Computed values

LDA run on post-perovskite magnesium metagermanate (space group No. 63), Mo-on-Ge substitution (Mo_Ge), sublattice concentration 1/6 (remark: doubtful) finished: calculated widest gap near the Fermi level = 1.556 eV [experiment: undoped MgGeO3 (Pbca): optical gap 5.68 eV (polycrystal, 295 K, diffuse reflectance)]
MN15-L run on rhombohedral Rh₃InPbS₂ (space group No. 166), neutral missing Pb atom (V_Pb), 28-atom host supercell finished: density of states within about 0.4 eV of the Fermi level = 0.404 states/eV per atom
HSE06 run on Pd2NiSn4 (space group R-3m), Ga substituting for Sn (7-fold site), 1 in 16 finished: density of states within about 0.4 eV of the Fermi level = 0.291 states/eV per atom
GGA-PBEsol run on SrPt2Zn3 (space group P6/mmm), La substituting for Sr, 1 in 6 finished: substitution energy = -0.54 eV
MACE-MPA-0 (machine-learned potential) run on Ca2Ti2S5O (space group Fmm2) (remark: doubtful: the cell and its end members may not have kept one structure) finished: energy of mixing from CaTiO3 and CaTiS3 in the I4/mcm structure = -9.541 meV/atom
GGA-PBEsol run on monoclinic zinc molybdenum oxide (space group No. 13), (110) surface plane, film thickness 10.8 Å finished: ionization potential = 8.11 eV
optPBE-vdW run on monoclinic In₅GaSe₃S₃ (space group No. 8), 2D form, 1 ML finished: hole mass (harmonic mean over directions) = 2.773 m_e
r²SCAN+D3(BJ) run on 2H-niobium(IV) telluride, 2D form, 1 ML finished: cleavage energy = 0.50 J/m²
LDA run on Y3Cu2In3 (space group P-62m) finished: density of states within about 0.2 eV of the Fermi level = 0.614 states/eV per atom
HSE06 run on MnFe2PtNi2 (space group Pm), Li substituting for Ni (next to 6 Fe, 2 Mn, 3 Ni and 1 Pt), 25% Li finished: density of states within about 0.4 eV of the Fermi level = 0.344 states/eV per atom, spin polarisation near the Fermi level = -35.71 %, net spin moment of the cell = 23.02 μB, largest spin moment on one atom = 3.983 μB
rev-vdW-DF2 run on tetragonal Sr₂FeO₃Br (space group No. 129), 2D form, 2 layers thick finished: work function = 5.13 eV
GGA-PBEsol run on orthorhombic Ti₃Ir₂NiInAl₂ (space group No. 38) finished: elastic Debye temperature = 408.7 K